[r²SCAN] SrCa5Mg4 in P4/mmm, (110) surface, 5.6 Å film: vacuum work function = 2.82 eV
[PBEsol] HfZrBi (110) surface in I4mm, no. 107, t_film = 13.2 Å: DOS near EF (about ±0.2 eV) = 1.089 states/eV per atom
[r²SCAN] Ca3Al2O6 in I4/mmm: volume per atom = 11.5 Å^3/atom; vs expt.: Ca3Al2O6 (Pm-3m): volume 13.43 Å³/atom (diffraction)
[MACE-MPA-0 (machine-learned potential)] Be2Hf in P6/mmm, no. 191: volume per atom = 13.2 Å^3/atom
[optB88-vdW] Hf2TiMoN2 in Amm2, no. 38: calculated energy band gap = 0.00 eV
[HSE06] HfTi2VO8 in Immm, no. 71: maximum atom-resolved spin moment = 0.846 μ_B
[N12] ordered MoS0.5SeTe0.5 in P-6m2, no. 187, neutral S vacancy defect (VS), 36-atom host supercell, chemical potentials taken from the elemental phases (remark: doubtful: it includes the strain energy of another functional's geometry): formation enthalpy = 3.19 eV
[r²SCAN] Zr6PtSb2 in P31m, no. 157, Sb-site Ga (GaSb), 1 out of 12: DOS near EF (about ±0.4 eV) = 0.704 states/eV per atom
[MACE-MPA-0 (machine-learned potential)] ilmenite-type CaSnO3 (11-20) surface, t_film = 8.3 Å: surface formation energy = 1.16 J m⁻²
[optB88-vdW] LiZrRhSn in F-43m, no. 216 (remark: doubtful: it includes the strain energy of another functional's geometry): formation energy from the elements = -0.69 eV atom⁻¹
[r²SCAN] In2BiSb in P-4m2, no. 115: formation energy referenced to the F-43m phases of InSb and InBi = 4.887 meV atom⁻¹
[PBEsol+D3(BJ)] Ag2Ga2SeTe3 in C2 (remark: doubtful: it includes the strain energy of another functional's geometry): formation energy from the elements = -0.17 eV atom⁻¹
[optPBE-vdW] MnFe2Al in I4/mmm, no. 139, Al-site Sn (SnAl), 1 out of 8 (remark: doubtful: it includes the strain energy of another functional's geometry): ΔE_sub = 1.69 eV
[r²SCAN] MgYbGa4 (11-20) surface in P-6m2, no. 187, t_film = 10.9 Å (remark: doubtful): DOS near EF (about ±0.2 eV) = 0.662 states/eV per atom
[HSE06] Nb8Ir in I4/mmm, (100) surface, 9.7 Å film (remark: doubtful: it includes the strain energy of another functional's geometry): surface formation energy = 2.96 J m⁻²
[HSE06] La4Ag3Sn in I4/mmm, (100) surface, 5.4 Å film: vacuum work function = 2.80 eV